DFT results

With PBE+D2, we obtain for LiH2OCl (Cmcm, No. 63) (remark: doubtful: it includes the strain energy of another functional's geometry) a formation energy from the elements of -1.47 eV atom⁻¹. Measurements on it find a formation enthalpy of -712.5 kJ/mol (powder, 298.15 K, National Bureau of Standards evaluation of thermochemical measurements).
Calculations on a neutral oxygen monovacancy (next to 1 Ge, 1 Si and 1 Sn) in Sn2SiGeO8 (Immm, No. 71) (24-atom cell) with PBEsol0 (remark: doubtful) yield a calculated largest eigenvalue gap in the neighborhood of the Fermi level of 3.322 eV.
Calculations on SnPb2CdZnSe5 (Cm, No. 8) with PBE yield an avg. distance from Pb to its 6 NNs of 3.105 Å and an avg. distance from Sn to its 6 NNs of 3.081 Å.
With WC, we obtain for the (010) surface plane of titanium niobium oxide TiNbO4 (Cmmm, No. 65) (10.2 Å film) a DOS near EF (about ±0.2 eV) of 0.586 states/eV per atom.